DFT results

Task: estimate the HSEsol result for AlSb (P63/mmc) (-1% biaxial strain in the (0001) plane) (remark: doubtful).
Answer: elastic strain energy 1.979 meV/atom

Task: estimate the HSE06 result for trigonal Sr3CaTa2O9 (P-3m1).
Answer: computed electronic band gap 4.86 eV

Q: What does LDA give for cubic ScZn5 (F-43m)?
A: The computed electronic band gap is 0.00 eV.

Q: What does PET-OMAD-S (machine-learned potential) give for rhombohedral Ca3MgC4N8 (R-3m)?
A: The B0 is 76 GPa.

Experimentally, FeSi (B20, P213) has a bulk modulus of 176 GPa (single crystal, single-crystal X-ray diffraction).
Task: estimate the PET-OMAD-S (machine-learned potential) result for FeSi (R-3m).
Answer: B0 240 GPa

Q: What does r2SCAN give for CrCu2Pd (P4/mmm) (on the lattice of CrPt2Pd)?
A: The average nearest-neighbour interatomic distance is 2.751 Å and the avg. NN distance at the Cu site (12 neighbors) is 2.752 Å.

Q: What does PBEsol give for La2CuNiSb2 (P-6m2)?
A: The formation energy from the elements is -0.83 eV atom⁻¹.

Task: estimate the r2SCAN result for Pd5In2Cu (I4/mmm).
Answer: density 10.95 g/cm3, average nearest-neighbour interatomic distance 2.780 Å, unit-cell parameter a 5.736 Å, lattice parameter c 7.608 Å and avg. NN distance at the In site (12 neighbors) 2.810 Å

Task: estimate the DD-RSH-CAM result for monoclinic MgBeCd4Se2Te4 (C2).
Answer: computed electronic band gap 2.15 eV

Task: estimate the r2SCAN result for tetragonal Ag3Cu (I4/mmm).
Answer: density 10.11 g/cm3, average nearest-neighbour interatomic distance 2.821 Å, unit-cell parameter a 3.989 Å, lattice parameter c 7.989 Å and avg. NN distance at the Ag site (12 neighbors) 2.822 Å

Q: What does r2SCAN give for rhombohedral Al4PAs3 (R3m) (remark: without LO-TO splitting)?
A: The highest optical phonon frequency at Γ is 442 cm^-1.

Q: What does HSE06 give for monoclinic Ba2CN2Cl2 (C2/m)?
A: The formation energy from the elements is -1.70 eV atom⁻¹.

Q: What does PBEsol+DMFT give for Ba2CoGa (R3m) (-0.5% uniaxial strain along [11-20])?
A: The largest long-lived d-shell local moment in the paramagnetic state is 0.367 μB, the largest instantaneous d-shell magnetic moment is 1.449 μB and the mass enhancement factor is 1.265.

Task: estimate the HSE06 result for rhombohedral CaLuSeS (R3m).
Answer: elastic stiffness coefficient c13 50.05 GPa, elastic stiffness coefficient c33 121.4 GPa, elastic stiffness coefficient c44 62.69 GPa, Poisson's ratio (Voigt–Reuss–Hill average) 0.229, longitudinal wave speed cL in a polycrystal 4.794 km/s and transverse sound velocity vt of the polycrystalline aggregate 2.844 km/s

Q: What does r2SCAN give for trigonal In4Bi (P-3m1) (uniaxial strain ε = +0.8% along [1-100])?
A: The volume is 27.9 Å^3/atom.

Task: estimate the PET-OMat-S (machine-learned potential) result for Ta2RuRh (Fm-3m) (remark: doubtful: the cell is unstable against strain in DFT).
Answer: elastic stiffness coefficient c11 109.1 GPa, elastic stiffness coefficient c12 281.6 GPa and elastic stiffness coefficient c44 41.58 GPa